DFT results

Q: What does DFT-HSE06 give for K₂OsCl₄Br₂ in Imm2 (at a pressure of 2 GPa)?
A: The maximum site-projected spin moment is 1.603 μ_B.

Task: estimate the DFT-PBE result for Ni₂GaSn₃ in Fd-3m.
Answer: maximum site-projected spin moment 0.000 μ_B

Q: What does DFT-r2SCAN give for Sr₃BiNiO₆ in C2/c?
A: The maximum site-projected spin moment is 1.060 μ_B.

Q: What does PBE+D3(BJ) give for HfVSe4 in P2/m?
A: The maximum site-projected spin moment is 1.235 μ_B.

Task: estimate the DFT (LDA) result for MnCl₃ (manganese(III) chloride) in P3₂12 (remark: not the ground state).
Answer: maximum site-projected spin moment 3.955 μ_B

Task: estimate the DFT-r2SCAN result for PbCr₂O₄ in Ama2.
Answer: maximum site-projected spin moment 2.910 μ_B

Task: estimate the DFT-r2SCAN result for Pb₂TiRuO₆ in P4/mmm (remark: doubtful).
Answer: maximum site-projected spin moment 1.092 μ_B

Task: estimate the PBE+U result for Ca₂GdIn₂P₄ in Pnnm.
Answer: maximum site-projected spin moment 6.940 μ_B

Q: What does PBE+U give for Eu₃ZrBi₃Sb₂ in P6₃/mcm?
A: The maximum site-projected spin moment is 6.740 μ_B.

Task: estimate the DFT-PBE result for Hf₃Zr₆V₄Co in P6₃/mmc.
Answer: maximum site-projected spin moment 0.000 μ_B

Q: What does DFT-r2SCAN give for CoB2O4F in P32?
A: The maximum site-projected spin moment is 1.830 μ_B.

Q: What does PBE+U give for Gd₅Cu₂Hg in I4/mcm?
A: The maximum site-projected spin moment is 7.120 μ_B.

Q: What does DFT-PBE give for Ca₂Ni₇ZnP₃ in I-4m2?
A: The maximum site-projected spin moment is 0.000 μ_B.

Task: estimate the PBE+U result for CaLa₂FeO₆ in R-3 (uniaxially strained by +1% along [0001]).
Answer: maximum site-projected spin moment 3.733 μ_B

Experimentally, unstrained NiCl2 (R-3m) has an ordered moment of 2.11 μB (for Ni).
Task: estimate the DFT-r2SCAN result for CdCl2-type nickel chloride in R-3m ((0001) biaxial strain, ε = -4.5%).
Answer: maximum site-projected spin moment 1.538 μ_B

Q: What does DFT-PBEsol give for Heusler Co2FeSn in Fm-3m?
A: The maximum site-projected spin moment is 2.920 μ_B.

Task: estimate the DFT-PBEsol result for Rb₂MnTe₂ in Ibam.
Answer: maximum site-projected spin moment 4.534 μ_B

In the lab, KRuO4 (I41/a) shows an ordered moment of 0.57 μB (for Ru, 3.5 K, neutron powder diffraction).
Q: What does DFT-r2SCAN give for KRuO₄ (potassium perruthenate) in I4₁/a?
A: The maximum site-projected spin moment is 0.540 μ_B.

In experiments on unstrained Mn2V2O7 (alpha, triclinic, P-1), the ordered moment is 5.19 μB (single crystal, for Mn, 4 K, single-crystal neutron diffraction refinement).
Q: What does DFT-PBE give for beta-Mn2V2O7 in C2/m (+1.5% uniaxial strain along [100])?
A: The maximum site-projected spin moment is 4.253 μ_B, the E_strain is 0.449 meV per atom and the tension-positive uniaxial stress is 0.856 GPa.

When LaVO3 (Pnma) is measured, the ordered moment is 1.3 μB (for V, roughly, by neutron scattering).
Q: What does DFT-PBE give for LaVO₃ (lanthanum vanadite) in Pnma (FM ordering) (remark: doubtful)?
A: The maximum site-projected spin moment is 1.759 μ_B.

Experiment gives BiFeO3 (R3c) an ordered moment of 3.75 μB (for Fe).
Task: estimate the vdW-DF-C09 result for BiFeO₃ (bismuth ferrite) in R3m.
Answer: maximum site-projected spin moment 3.642 μ_B

Q: What does DFT-r2SCAN give for CaAgNiF₆ in P-31c?
A: The maximum site-projected spin moment is 1.850 μ_B.

Q: What does DFT-PBE give for Ta₂NbCo₂ in P4/mbm?
A: The maximum site-projected spin moment is 0.000 μ_B.

Task: estimate the DFT-PBEsol result for La₂CoSiO₆ in P4/mmm (in the La₂CoTiO₆ lattice) (remark: doubtful).
Answer: maximum site-projected spin moment 1.590 μ_B